Sc4PdPt3 (R-3m)
functional: PBEsol+DMFT
long-time d-shell moment in the paramagnet (maximum over sites): 0.017 Bohr magnetons
maximum equal-time d-shell moment: 0.727 Bohr magnetons
m*/m_band: 1.002

NiCuAl2 (Imm2)
functional: EAM (force field)
remark: doubtful: it relaxed to a cell whose proportions differ from the given one's by over 8%
volume per atom: 14.1 Å^3/atom

K2Na2PoSe (P4/nmm)
functional: PET-MAD-S 1.6+D3(BJ) (machine-learned potential)
volume per atom: 31.6 Å^3/atom

D022 VPt3 (I4/mmm), -2% uniaxial strain along [001]
functional: PBEsol
volume per atom: 14.3 Å^3/atom
experiment: unstrained VPt3 (I4/mmm): volume = 14.36 Å³/atom (diffraction)

GdVO4 (P4/nbm)
functional: optB88-vdW+U+SOC
magnetization M: 1.16 Bohr magnetons per atom

W6AgSe8 (R-3), on the lattice of Cr6AgSe8
functional: PBEsol
bulk modulus: 178 GPa

C16H8F6O6S2 (P-1)
functional: r²SCAN+D3(BJ)
remark: doubtful
hole conductivity effective mass (directional harmonic mean): 3.080 mₑ

HgSnSeTe (P63mc)
functional: LAK
optical absorption threshold at 10 per micron: 1.645 eV
reflectance R at λ = 589 nm: 34.92 %
refractive index at 589 nm: 3.592
589 nm extinction coefficient: 0.995
refractive index at 193 nm: 1.339
193 nm extinction coefficient: 2.045

Tl2SeCl4Br2 (I4/mmm), (001) in-plane biaxial strain of +1.5%
functional: LDA
m_e*: 0.55 mₑ

NbV3 (P4/nmm)
functional: HSE06
remark: without LO-TO splitting
maximum zone-center phonon frequency (no LO-TO splitting): 285 cm-1

FeNi2 (P-3m1)
functional: WC
magnetization M: 1.27 Bohr magnetons per atom
experiment: FeNi2 (alloy, Fm-3m): saturation moment per atom = 1.444 μB (2 K, SQUID)

Zr3Ru3Ge2Si (P-62m)
functional: r²SCAN
ΔE_f: -0.94 eV per atom

CaCo2Ga2 (I4/mmm)
functional: PET-OMat-S (machine-learned potential)
c44: 35.66 GPa
ν_VRH: 0.314
longitudinal acoustic velocity (polycrystalline average): 4.625 km/s
transverse wave speed c_T in a polycrystalline solid: 2.409 km/s
θ_D from elastic constants: 313.0 K

Sc2SbSe (R-3m), using the Sc2SbTe cell parameters
functional: r²SCAN
mean nearest-neighbour (NN) spacing: 2.934 angstrom
⟨d_NN⟩ (Se site, 6-fold coordination): 2.919 angstrom

In2Sb2Se3Te3 (P2/m), on the lattice of Bi2Sb2Se3Te3
functional: rVV10
DOS within ~0.2 eV of E_F: 0.331 states/eV per atom

BaTl2O4 (Cmcm), uniaxially strained by +1.5% along [001]
functional: r²SCAN
calculated minimum direct band gap: 0.602 eV